Computed values

Compound, Space group, Case, Theory, Remark, Result, measured
TlRbLi2TeSe, Pm, -, PBEsol, -, average electron effective mass 0.46 mₑ, -
hexagonal ZnSe, P6_3mc, -1.6% uniaxial deformation along [11-20], PBEsol, doubtful, "orientationally averaged electronic relative permittivity εr,∞ 7.401; long-wavelength index of refraction (isotropic average) 2.720", unstrained ZnSe (F-43m): refractive index 2.42 (infrared); unstrained ZnSe (phase not stated): electronic permittivity 5.9 (optical dielectric constant)
hexagonal Nb6CuAsP, P-6, "(0001) biaxial strain, ε = -1.2%", PBEsol+DMFT, -, highest long-lived on-site d-electron moment in the paramagnetic (PM) phase 0.160 Bohr magnetons; largest instantaneous d-shell magnetic moment 1.746 Bohr magnetons; quasiparticle mass enhancement 1.115, -
trigonal TlNO2, P3_121, -, HSE06, -, average electron effective mass 1.11 mₑ, -
cubic BiTe, Fm-3m, -, r²SCAN+D3(BJ), doubtful: it includes the strain energy of another functional's geometry, ΔHf -0.07 eV atom⁻¹, "BiTe (P-3m1): formation enthalpy -34 kJ/mol (298 K, EMF of concentration cells)"
tetragonal ordered Ta0.5Nb0.5Rh3, P4/mmm, "(001) biaxial strain, ε = -4.5%", r2SCAN, doubtful: two programs disagree under PBEsol, refractive index at a wavelength of 589 nm 5.055, -
cubic TiNb4Mo, F-43m, -, PET-OMat-S (machine-learned potential), -, ΔHf 0.29 eV atom⁻¹, -
orthorhombic Ti6Fe5Al, Immm, under 12 GPa, EAM (force field), -, average volume per atom 13.4 Å^3/atom, -